Simulation summary

Task: estimate the PW91 result for MoSSe in P3̄m1 (remark: doubtful: it includes the strain energy of another functional's geometry).
Answer: energy relative to the P-6m2 order -3.189 meV/atom

Q: What does GGA-PBEsol give for Pb₂Ge₅Si₅ in P3m1 (+1.6% biaxial strain in the (0001) plane)?
A: The volume is 24.7 Å³ per atom.

Task: estimate the GGA-PBE result for LAH in P4̄3m (-0.75% biaxial strain in the (110) plane).
Answer: energy relative to the unstrained cell 0.154 meV/atom and mean in-plane stress, positive in tension -0.298 GPa

Q: What does GGA-PBE give for Sr4ScNbSe8 in C2/m (at 4 GPa)?
A: The longest distance from Nb to its first shell of neighbours is 2.566 Å and the change in volume is -7.399 %.

Task: estimate the LAK result for BaSrHfTiO₆ in F4̄3m.
Answer: electron effective mass 0.76 electron masses

Task: estimate the r²SCAN result for europium dihydride in Fm3̄m (remark: doubtful: it includes the strain energy of another functional's geometry).
Answer: formation energy -0.67 eV per atom

Task: estimate the GGA-PBE result for wurtzite boron monophosphide (+2% biaxial strain in the (0001) plane).
Answer: calculated smallest direct gap 2.616 eV
In experiments on BP (F-43m), the smallest direct gap is 4.25 eV (film, photo- and electroreflectance).

Task: estimate the GGA-PBE result for Mn2CuAuIn8 in P422 (+1% uniaxial strain along [110]).
Answer: lattice constant a 6.801 Å, lattice constant c 5.570 Å, density 8.308 g/cm³, mean distance to the nearest neighbour 2.824 Å, shortest distance from Mn to its first shell of neighbours 2.785 Å and longest distance from Mn to its first shell of neighbours 2.941 Å